Computed values

| Crystal | Symmetry | System | Functional | Remark | Result | experimental value |
|---|---|---|---|---|---|---|
| CoTe₂ | P3̄m1 | - | r2SCAN+rVV10 | - | calculated energy band gap 0.00 eV | CoTe2 (Pnnm): band gap 0 eV (a metal, no gap) |
| LiCu2Ga4 | P4/mmm | - | r2SCAN meta-GGA | - | bulk modulus B 83 GPa | - |
| BiPtSe | P2₁3 | - | r2SCAN meta-GGA | - | bulk modulus B 101 GPa | - |
| MgZnO₂ | P3m1 | - | r2SCAN meta-GGA | - | κph,a (300 K, r2SCAN BTE) 51.32 W m⁻¹ K⁻¹; b-axis κl at T = 300 K obtained by solving the BTE with the r²SCAN functional 51.32 W m⁻¹ K⁻¹; lattice contribution to the c-axis thermal conductivity at 300 K from Boltzmann transport theory at the r2SCAN level 36.08 W m⁻¹ K⁻¹; phonon mean free path at 50% cumulative lattice thermal conductivity at 300 K (BTE, r2SCAN) 85.3 nm; Tr(κL)/3 of the isotopically pure material at 300 K (BTE, r2SCAN functional) 50.38 W m⁻¹ K⁻¹; r2SCAN BTE 4ph share of heat-carrying phonon scattering at T = 300 K 6.9 % | - |
| Cd(OH)Cl | P3̄m1 | - | r2SCAN+D4 | without LO-TO splitting | top zone-centre optical mode 3761 cm-1 | - |
| RuSeS | P2₁3 | - | HSE06 with spin-orbit coupling where it matters, averaged at 300 K, over all directions | - | avg. mh* at the HSE06 level 2.273 m₀ | - |
| Er2AlS | Cmcm | - | HSE06 hybrid DFT | - | formation energy per atom -1.32 eV per atom | - |
| Ag2CrF8 | P-1 | (111) surface | r2SCAN meta-GGA | perhaps lowered by a distortion | surface energy γ 0.23 J m-2 | - |
| Na2CdS2 | Ibam | (010) surface | r2SCAN+rVV10 | - | ionization potential 5.09 eV | - |
| SrY₂Cu₂O₆ | I4/mmm | - | r2SCAN+U with the gap of HSE06, with independent particles | - | film extinction coefficient at 193 nm 0.36; film refractive index at 193 nm 2.02 | - |
| HoPt4 | Imma | (001) surface | r2SCAN meta-GGA | - | electron work function 4.68 eV | - |
| Tb2MgTiO6 | P21/c | - | Boltzmann equation in r2SCAN | - | off-diagonal share of the lattice thermal conductivity at 300 K from r2SCAN Boltzmann transport 9.18 %; ratio of largest to smallest principal lattice thermal conductivity at 300 K from the phonon Boltzmann equation at the r²SCAN level 1.12; lattice thermal conductivity along the least conductive direction at 300 K (BTE, r2SCAN) 5.01 W m⁻¹ K⁻¹; mean relative spectral width of the phonon modes at 300 K from Boltzmann transport theory at the r²SCAN level 2.46 %; mean phonon thermal conductivity at 300 K calculated with the r2SCAN functional 5.32 W m⁻¹ K⁻¹ | - |
| Rb₂Ta₁₅O₃₂ | R3̄ | - | r2SCAN meta-GGA | - | plasma energy along the a direction 0.47 eV; plasma frequency ωp along b 0.47 eV; c-axis plasma frequency 0.05 eV | - |
| K₃VO₄ | P2₁3 | - | r2SCAN meta-GGA | - | V/N 17.6 Å3/atom | K3VO4 (I-42m): volume 17.82 Å³/atom (diffraction) |
| SbO(AsO₄) | P2₁2₁2₁ | - | a photodiode's simulation (drift-diffusion, with HSE06's gap and AMSET on r2SCAN's bands) | - | photodiode 3 dB bandwidth 3.98 GHz; efficiency-bandwidth product 3.97 GHz; saturation current density J_sat 232.5 A/cm²; quantum efficiency η at λ = 248 nm 100 % | - |
| CsSbO₃ | R3̄ | - | r2SCAN+rVV10 | - | formation energy per atom -1.76 eV per atom | - |
| GaSbO4 | Cmmm | - | r2SCAN+U | - | density 6.56 g/cm³; E_hull (compound itself excluded from the hull) -99 meV atom⁻¹ | GaSbO4 (tetragonal, P42/mnm): density 6.57 g/cm³ |
| CdInSbTe | Pmn2₁ | temperature: 600, bands: hse06, carriers: electrons, doping: 19 | strained cells' stresses (r2SCAN+rVV10) | - | longitudinal elastic constant supplied to AMSET 66 GPa | - |
| KGaTe2 | I-42d | - | G0W0@r2SCAN, before the exciton | - | calculated G₀W₀ quasiparticle gap (excitonic effects neglected) 2.53 eV | - |
| Sc₆Ga₂N | Fm3̄m | - | r2SCAN meta-GGA | - | elastic shear modulus 48 GPa; Young's modulus of elasticity 122 GPa | - |
| SrInON | Pca21 | - | Boltzmann equation in r2SCAN | - | off-diagonal share of the lattice thermal conductivity at 300 K from r2SCAN Boltzmann transport 5.27 %; ratio of largest to smallest principal lattice thermal conductivity at 300 K from the phonon Boltzmann equation at the r²SCAN level 1.98; lattice thermal conductivity along the least conductive direction at 300 K (BTE, r2SCAN) 4.51 W m⁻¹ K⁻¹; mean relative spectral width of the phonon modes at 300 K from Boltzmann transport theory at the r²SCAN level 1.78 %; mean phonon thermal conductivity at 300 K calculated with the r2SCAN functional 6.44 W m⁻¹ K⁻¹ | - |
| NiPtGe₂ | P2₁/m | - | r2SCAN meta-GGA | - | formation energy per atom -0.38 eV per atom | - |
| Sc₈CN₃ | R3̄m | - | r2SCAN meta-GGA | - | ρph(300 K) along the best-conducting direction (r2SCAN, SOC-corrected where applicable) 19.62 μΩ·cm | - |
| HfSnSe₃ | Pnma | - | r2SCAN+rVV10 | - | formation energy per atom -1.12 eV per atom | - |